{"compound": "LiAlSn2As4", "space_group": "Pc, #7", "system": "start: r²SCAN", "method": "G0W0@r²SCAN", "smallest direct quasiparticle gap from G0W0 on top of r2SCAN [eV]": 1.47, "energy of the minimum direct gap above Eg in r²SCAN-based G₀W₀ [eV]": 0.00}
{"compound": "ScMoC2", "space_group": "P63/mmc, #194", "method": "r²SCAN", "signed spin polarisation of the current (majority +, minority −) [%]": 0.0, "minimum directional plasma frequency [eV]": 2.86, "plasma frequency maximized over polarization directions [eV]": 4.91, "average resistivity–mean free path product [10⁻¹⁶ Ω m²]": 9.4, "resistivity times electron mean free path along the axis where the product is smallest [10⁻¹⁶ Ω m²]": 7.1, "ρλ figure of merit along the least favorable axis [10⁻¹⁶ Ω m²]": 27.4}
{"compound": "Pb4Ta2TeSe3", "space_group": "R3m, #160", "method": "r²SCAN+rVV10", "E_f [eV per atom]": -0.48}
{"compound": "Si2(CN2)N2", "space_group": "Aea2", "method": "r²SCAN", "electron effective mass m* [m_e]": 1.10}
{"compound": "CaNb2WSe6", "space_group": "P-62m, #189", "method": "r²SCAN", "volumetric mass density [g/cm^3]": 6.27, "energy relative to the most stable decomposition products [meV/atom]": 7, "cohesive energy [eV per atom]": 4.97}
{"compound": "ThGaAl", "space_group": "P-6m2, #187", "method": "r²SCAN+rVV10", "volumetric mass density [g/cm^3]": 8.09, "energy relative to the most stable decomposition products [meV/atom]": -15, "cohesive energy [eV per atom]": 5.02, "total DOS at the Fermi energy [per eV per atom]": 0.17}
{"compound": "LiZnAl", "space_group": "Imma", "system": "wavelength: 200, thickness: 10", "method": "r²SCAN, from the optical spectrum", "intraband plasma energy ħω_p [eV]": 5.26}
{"compound": "half-Heusler ScNiSb", "method": "r²SCAN", "computed bandgap [eV]": 0.36, "expt.": "band gap 0.38 eV (Arrhenius fit of resistivity)"}
{"compound": "PtInGa", "space_group": "F-43m, #216", "method": "r²SCAN+rVV10, for the best-conducting or the mean polarisation", "remark": "above a zero of ε1 at 2.71 eV that is too damped to count", "lowest plasmon energy ħω_p (highest-conductivity or averaged polarization) [eV]": 13.88}
{"compound": "Rb2TeI6", "space_group": "Fm-3m, #225", "method": "r²SCAN+rVV10", "computed Kane energy at the minimum direct band gap [eV]": 5.12, "computed optical absorption edge minus bandgap [eV]": 0.39}
{"compound": "MgZn5O6", "space_group": "P31m", "method": "r²SCAN", "computed bandgap [eV]": 1.67}
{"compound": "Ti6CoPb2", "space_group": "P-62m, #189", "method": "r²SCAN", "cell volume per atom [Å³ per atom]": 18.1}